DFT results

[hybrid DFT (HSE06)] BaGa2B2O7 [Cmcm], -1.5% biaxial strain parallel to (001): theoretical smallest direct gap = 6.079 eV, energy relative to the unstrained cell = 4.315 meV/atom, mean in-plane stress, positive in tension = -3.474 GPa
[DFT (r2SCAN)] Cd5HgSSe5 [R3]: theoretical smallest direct gap = 0.825 eV
[vdW-DF2] Cs2InH5 [P4/mmm]: theoretical smallest direct gap = 1.798 eV
[DD-PBE0] C14H12Cl6Si2 [P-1], under 1.5 GPa pressure: theoretical smallest direct gap = 6.477 eV
[CAM-B3LYP] Pb3Cl4Br2 [P-3m1]: theoretical smallest direct gap = 6.803 eV
[MN15] MgCd5Te6 [P3m1]: theoretical smallest direct gap = 2.538 eV
[HSE06+D3(BJ)] C14H10P4 [P-1]: theoretical smallest direct gap = 2.913 eV
[DFT (PBEsol)] NaAgO2 [Pmmm]: theoretical smallest direct gap = 0.686 eV
[hybrid DFT (HSE06)] Sc3GaAl4N8 [Cm], -1% biaxial strain parallel to (010): theoretical smallest direct gap = 4.514 eV, energy relative to the unstrained cell = 2.259 meV/atom, mean in-plane stress, positive in tension = -2.923 GPa
[HSE06+D3(BJ)] Br [Cmce]: theoretical smallest direct gap = 2.393 eV
[M05-2X] PbSi4O9 [P-6c2]: theoretical smallest direct gap = 8.152 eV
[PBE0] C4H6N2O4 [P-1]: theoretical smallest direct gap = 5.591 eV
[mTASK] chalcopyrite AgAlSe2 [I-42d], +1% biaxial strain in the (001) plane, other dimensions held: theoretical smallest direct gap = 2.998 eV [measured: unstrained AgAlSe2 (chalcopyrite, I-42d): band gap = 2.55 eV]
[MN12-SX] AsOFCl2 [P2_1/c]: theoretical smallest direct gap = 5.159 eV
[HSE06+D3(BJ)] C4H10F4GeS2 [P2_1/c], under 1.5 GPa pressure: theoretical smallest direct gap = 6.056 eV
[GW (G0W0@PBE)] B3P2As [Pmm2], at 8 GPa: theoretical smallest direct gap = 1.756 eV
[RS-DDH+SOC] C34H24O2 [C2/c]: theoretical smallest direct gap = 2.239 eV
[hybrid DFT (HSE06)] tetragonal perovskite BTO, +2.4% uniaxial deformation along [110]: theoretical smallest direct gap = 3.301 eV [measured: unstrained BaTiO3 (tetragonal, P4mm): smallest direct gap = 3.13 eV (single crystal, 298 K, from k^2 extrapolation, optical absorption edge)]
[hybrid DFT (HSE06)] Be2Zn3S5 [R3m]: theoretical smallest direct gap = 4.049 eV, hole mass (harmonic mean over directions) = 0.498 m_e
[MGGAC] YSeCl [Pmmn]: theoretical smallest direct gap = 3.218 eV
[hybrid DFT (HSE06)] KNbI5Cl [P1]: theoretical smallest direct gap = 1.356 eV
[HSE06+D3(BJ)] HfTiZrS3Se3 [R3]: theoretical smallest direct gap = 1.558 eV
[DFT (r2SCAN)] Mg4Zn3O7 [R3m], -4.5% biaxial strain parallel to (11-20): theoretical smallest direct gap = 3.320 eV
[HSE06+D3(BJ)] C8H9N3O2Se2 [P-1], constrained to the C8H9N3O2S2 lattice: theoretical smallest direct gap = 3.319 eV, shear modulus (Hill average) = 7.92 GPa, Young's modulus (Hill average) = 20.94 GPa, Poisson's ratio (Hill average) = 0.321
[vdW-DF3-opt1] ordered Al0.8Ga0.2N [I-4]: theoretical smallest direct gap = 3.614 eV
[evGW@r2SCAN] Mg2AgAlTe4 [I-42m], -1.5% biaxial strain in the (100) plane: theoretical smallest direct gap = 3.313 eV
[DFT (PBEsol)] ZnCdSn2O6 [R3]: theoretical smallest direct gap = 0.900 eV
[CAM-B3LYP] CB4Cl6O [R3m], shear strain of +3% between the [11-20] and [0001] directions: theoretical smallest direct gap = 8.606 eV
[hybrid DFT (HSE06)] Na2CuPS4 [I-42m]: theoretical smallest direct gap = 2.482 eV, median energy of the optical transitions = 6.859 eV
[HISS] Pb2CdSnSe4 [R-3m]: theoretical smallest direct gap = 0.724 eV, hole mass (harmonic mean over directions) = 0.245 m_e
[r2SCAN+D4] C6H18AlCl3N2 [Pnma], +1% uniaxial strain along [100]: theoretical smallest direct gap = 6.655 eV
[DFT (PBEsol)] Sc2VPO8 [I-4m2], under 3 GPa pressure: theoretical smallest direct gap = 2.874 eV [measured: ScV0.5P0.5O4 (alloy, I41/amd) at ambient pressure: band gap = 3.46 eV (295 K, diffuse reflectance)]